crystal & space group & case & theory & remark & V/N [Å3/atom] & expt. \\
\hline
Co6PtNi & Pmm2 & - & DFT-PBEsol & - & 11 & - \\
As2SO2 & C2 & +4.5% biaxial strain in the (001) plane & HSE06+D3 & - & 22 & - \\
SnGe5Se12 & #5 & uniaxial strain ε = +1% along [100] & MACE-MPA-0+D3(BJ) (machine-learned potential) & - & 29 & - \\
Cu4Ag2Al9 & C2/m & +0.75% uniaxial strain along [010] & DFT-r2SCAN & - & 15 & - \\
PrCuO3 & R-3c & - & SOGGA & - & 11 & - \\
Zn5HgS5Se & #156 & - & DFT-r2SCAN & - & 21 & - \\
perfluoronaphthalene (C10F8) & - & - & r²SCAN+D3(BJ) & - & 12 & volume 11.76 Å³/atom (100 K, diffraction) \\
Al3Co4V & #123 & - & HISS & doubtful: the cell isn't fully relaxed & 12 & - \\
VHf2S6 & #148 & at 1 gigapascals & rev-vdW-DF2 & - & 20 & - \\
NiAs-type niobium monosulfide & - & at 5 gigapascals & MS2 & - & 15 & NbS (P63/mmc) at ambient pressure: volume 15.42 Å³/atom (diffraction) \\
PtSrGe3 & #107 & -1.5% (001) biaxial strain & rev-vdW-DF2 & - & 21 & - \\
Al2CoCu2Nb & #51 & uniaxial strain ε = +2% along [010] & DFT-PBEsol & - & 13 & - \\
Hg4CoY5 & #123 & at 0.5 gigapascals & DFT-PBEsol & - & 23 & - \\
GeTiSe3 & #148 & at 3 gigapascals & rev-vdW-DF2 & - & 21 & - \\
C7H6N4S & #2 & at 1 gigapascals & PET-OMat-S+D3(BJ) (machine-learned potential) & - & 10 & C7H6N4S (P-1) at ambient pressure: volume 11.13 Å³/atom (100 K, diffraction) \\
ZnPd4Sr2Si3 & #115 & - & DFT-r2SCAN & - & 19 & - \\
Zn3Ir5 & #65 & - & MACE-MPA-0 (machine-learned potential) & - & 14 & - \\
Bi3SnO7 & #20 & - & MACE-MPA-0 (machine-learned potential) & - & 15 & - \\
CdPb4S3Se2 & #139 & uniaxial strain ε = -1.2% along [001] & PET-OMat-S (machine-learned potential) & - & 27 & - \\
CoRhNi6 & #123 & - & DFT-PBEsol & - & 11 & - \\
HfAg3NaS4 & #44 & - & DFT-PBEsol & - & 25 & - \\
Ti7TaN4 & #156 & - & MACE-MPA-0 (machine-learned potential) & - & 12 & - \\
Ni4Ta3 & #139 & +0.8% (110) biaxial strain & DFT-r2SCAN & - & 14 & - \\
Ag3PO4 & P-43n & - & MACE-MPA-0 (machine-learned potential) & - & 14 & volume 13.68 Å³/atom (diffraction) \\
Ga4NP3 & P3m1 & -1% uniaxial strain along [1-100] & DFT (LDA) & - & 18 & - \\
AlCo2Ta2As & #122 & - & DFT-r2SCAN & - & 15 & - \\
ZrNa2SeO6 & #148 & -1% (0001) biaxial strain & DFT-PBEsol & - & 11 & - \\
cubic perovskite NbSrO3 & #221 & at 15 gigapascals & optB86b-vdW & - & 13 & NbSrO3 (Pnma) at ambient pressure: volume 13.07 Å³/atom (diffraction) \\
PbSrCl6 & #148 & - & optPBE-vdW & - & 30 & - \\
Al2CuNSe2 & #119 & - & PET-MAD-S 1.6 (machine-learned potential) & - & 17 & - \\
silver bifluoride (AgHF2) & #194 & +2.4% (0001) biaxial strain & MACE-MPA-0 (machine-learned potential) & - & 15 & - \\
Mo3Rh4Ni & Cmm2 & - & PET-OMat-S (machine-learned potential) & - & 14 & - \\